Calculated properties

Crystal & Space group & System & Functional & Remark & Result & experiment \\
\hline
Ge3Si3N8 & Pm, #6 & - & HSE06 & - & computed largest energy gap near the Fermi level 5.092 eV; computed gap between the highest occupied and lowest unoccupied levels 5.092 eV & - \\
Li9PN2 & R-3m & - & PET-OMAD-S+D3(BJ) (machine-learned potential) & doubtful: the cell and its end members may not have kept one structure & mixing enthalpy with respect to P6/mmm Li3N and P6/mmm Li3P 62.36 meV/atom & - \\
Bi2O2Se(101) & I4/mmm, #139 & 7.5 Å film & HSEsol & - & ionization energy 5.38 eV & Bi2O2Se (I4/mmm): ionisation energy = 5.1 eV (n-type, valence band level) \\
delafossite CuInO2(10-10) & - & 4.8 Å film & PBE & - & surface energy γ 1.28 J m⁻² & - \\
SbGaSe2Te & R3m, #160 & freestanding sheet, 1 layer & PBE+D3(BJ) & - & enthalpy of formation -0.22 eV/atom & - \\
Sc2In2GaN5 & Cm, #8 & neutral nitrogen self-interstitial (N_i), 30-atom cell, from the pure elements & MACE-MPA-0 (machine-learned potential) & - & energy of formation 2.16 eV & - \\
ZnAl & R-3m & - & optB86b-vdW & doubtful: the k-mesh, or the interpolation on it, may be too coarse & electronic density of states near the Fermi level (within about 0.4 eV) 0.320 states/eV per atom & - \\
Sn3S2Se4 & Cm & sheet, 1 layer & LDA & doubtful & ionization energy 6.09 eV & - \\
YCo2Ge2 & I4/mmm, #139 & - & LAK & - & electronic density of states near the Fermi level (within about 0.4 eV) 0.472 states/eV per atom & - \\
NdMn6Si6 & P6/mmm & - & PBE & doubtful & mass density 6.113 g/cm³; mean nearest-neighbor separation 2.459 Å; length of lattice vector a 5.045 Å; unit-cell parameter c 7.918 Å; average bond length from Si to its 6 closest atoms 2.503 Å & - \\
CaMgSi(010) & Pnma, #62 & 8.8 Å film & PBEsol & - & computed E_g 0.29 eV & bulk CaMgSi (Pnma): band gap = 0.26 eV (photoemission) \\
BaMg2Al2 & Cm, #8 & mercury replacing aluminum (Hg_Al) (next to 3 Al and 3 Mg), 1 in 12 & PBE & - & electronic density of states near the Fermi level (within about 0.4 eV) 0.578 states/eV per atom & - \\
trigonal LaSc3B4O12 & - & germanium replacing boron (Ge_B) (site 1 of 2), 12.5% Ge & PBEsol & - & length of lattice vector a 9.923 Å; unit-cell parameter c 7.911 Å; mean distance between the dopant and its 3 nearest neighbours 1.763 Å; relative change in volume per atom 1.927 % & - \\
TaNb2N3 & P-6m2, #187 & neutral nitrogen self-interstitial (N_i), 24-atom cell & PBEsol & - & maximum host-atom displacement Δr_max 0.670 Å & - \\
PbSi2Ge3 & Imm2, #44 & - & PBEsol & - & electronic density of states near the Fermi level (within about 0.2 eV) 0.067 states/eV per atom & - \\
α-MoB2(10-11) & P6/mmm, #191 & 6.1 Å film & PET-OMat-S (machine-learned potential) & - & surface energy γ 1.04 J m⁻² & - \\
L10 PdPt & - & neutral palladium vacancy (V_Pd), 32-atom cell & r²SCAN & - & average outward relaxation of the first-neighbor shell around the defect -0.063 Å; maximum host-atom displacement Δr_max 0.100 Å & - \\
hcp Rh(0001) & P6_3/mmc, #194 & 17.5 Å film & PBE & - & work function φ 5.19 eV & Rh (fcc, Fm-3m): work function = 4.98 eV (298 K) \\
Pd4GeSi & P-6, #174 & neutral germanium vacancy (V_Ge) (9-fold site), 36-atom cell, from the pure elements & PET-OMAD-S (machine-learned potential) & - & energy of formation 2.01 eV & - \\
Ti2CO & R-3m & (11-20) surface, 4.5 Å film & PBEsol & - & mean nearest-neighbor separation 2.067 Å; slab thickness d between the centres of the outermost atoms 3.109 Å; min. internuclear distance 2.024 Å & - \\
NaNCO & R3m, #160 & - & HSE06@PBE & - & computed E_g 6.02 eV & - \\
anhydrite II (CaSO4) & - & - & PET-OMAD-S (machine-learned potential) & - & cell volume per atom 12.6 Å³ per atom & volume = 12.76 Å³/atom (diffraction) \\
NiPt(11-20) & P-6m2, #187 & 8.0 Å film & PBEsol & - & surface energy γ 2.28 J m⁻² & - \\
SnSiGe2 & R3m, #160 & - & PBE & doubtful: it includes the strain energy of another functional's geometry & enthalpy of formation 0.10 eV/atom & - \\